When triclinic BaAg2SiTeSe3 (P1) is calculated with r2SCAN and r2SCAN+rVV10, the highest LO frequency of the IR-active modes is 426 cm-1.
We ran r2SCAN on orthorhombic LaIr2B2 (Fddd) and found that its La a-axis RMS displacement at 298 K is 0.080 angstrom, its rms displacement u_rms of La along [010] at T = 298 K is 0.079 angstrom, its rms thermal displacement of La atoms parallel to c at 298 K is 0.098 angstrom, its Ir a-axis RMS displacement at 298 K is 0.062 angstrom, its rms displacement u_rms of Ir along [010] at T = 298 K is 0.061 angstrom and its rms thermal displacement of Ir atoms parallel to c at 298 K is 0.062 angstrom.
When t-Te is calculated with r2SCAN+rVV10, the αV/3 at room temperature is 20.0 ppm/°C, the mode-averaged Grüneisen parameter ⟨γ⟩ at room temperature is 1.02, the (∂P/∂T)_V at room temperature is 1.2 MPa/K, the zero-point lattice expansion ΔV/V is 0.21 % of volume, the mean atomic volume Vat (T = 300 K) is 34.88 A^3/atom and the mass density at room temperature is 6.08 g cm⁻³. Measurements on it find a linear thermal expansion coefficient of 17 10⁻⁶/K (273 to 373 K), a Grüneisen parameter of 0.83 (trigonal, 298 K), a volume of 33.94 Å³/atom (diffraction) and a density of 6.24 g/cm³ (hexagonal-rhombohedral, 293 K).
When olivine-type Ca2SnS4 is calculated with r2SCAN+rVV10 and r2SCAN, the dimensionless Fröhlich hole–phonon coupling constant is 2.04, the hole polaron stabilization energy is 82 meV, the polaron-renormalized hole effective mass is 1.6 m_e and the averaged LO-phonon energy ELO is 39 meV.
We ran r2SCAN + SOC on HfTiS4 (C2/m) (remark: The undoped crystal's own electrons and holes change the coefficient by 10 μV/K or more up to 10¹⁸ per cm³ at 600 K and up to 10¹⁹ at 900 K, and the second set's often at heavier doping and lower temperature too. Those values hang on the gap, and on giving electrons and holes the same relaxation time. r2SCAN usually makes a gap too narrow. HSE06 gives these bands a gap of 1.09 eV) and found that its undoped Seebeck coefficient α at room temperature (scattering rate ∝ DOS) is -251 μV/K, its undoped Seebeck coefficient α at 600 K (scattering rate ∝ DOS) is 121 μV/K and its undoped Seebeck coefficient α at 900 K (scattering rate ∝ DOS) is 174 μV/K.
When holes in tetragonal ordered Ba0.8Ca0.2F2 (I4/m) is calculated with r2SCAN + SOC (remark: The holes are so heavy that they may hop rather than move in bands, which the calculation assumes), the S at carrier concentration 1e+18 cm⁻³ and T = 900 K is 914 μV/K, the S at carrier concentration 1e+19 cm⁻³ and T = 900 K is 717 μV/K, the S at carrier concentration 1e+20 cm⁻³ and T = 900 K is 518 μV/K and the S at carrier concentration 1e+21 cm⁻³ and T = 900 K is 320 μV/K.
When free carriers (electrons) in tetragonal SrBiS2F (P4/nmm) is calculated with HSE06 + SOC, the maximum PF/τ at room temperature is 15 ×10¹⁰ W/(m K² s), the maximum PF/τ at 600 K is 28 ×10¹⁰ W/(m K² s) and the maximum PF/τ at 900 K is 41 ×10¹⁰ W/(m K² s).
We ran HSE06 + SOC on Hg5SeS4 (P3m1) and found that its intrinsic charge-carrier density (ni, 300 K) is 3.1e+17 cm^-3, its intrinsic charge-carrier density (ni, 600 K) is 1.8e+18 cm^-3 and its intrinsic charge-carrier density (ni, 900 K) is 4.8e+18 cm^-3.
When orthorhombic CsAgNpS3 (Cmcm) is calculated with r2SCAN+rVV10 and HSE06, the highest LO frequency of the IR-active modes is 298 cm-1.
We ran r2SCAN on tetragonal AgCu2PS4 (I-42m) and found that its maximum TSM electromechanical coupling k² is 4.6 %, its maximum effective transverse piezoelectric coefficient e31,f is 0.39 C/m2 and its (e31,f²/ε)_max is 1.7 GPa.
When rhombohedral Sr6HoSc(BO3)6 (R-3) is calculated with r2SCAN (remark: without LO-TO splitting), the top zone-centre optical mode is 1320 cm-1.
We ran r2SCAN+rVV10 on KPrTe4 (P4/nbm) and found that its volume is 35 A^3/atom. In experiments on it, the volume is 34.89 Å³/atom (diffraction).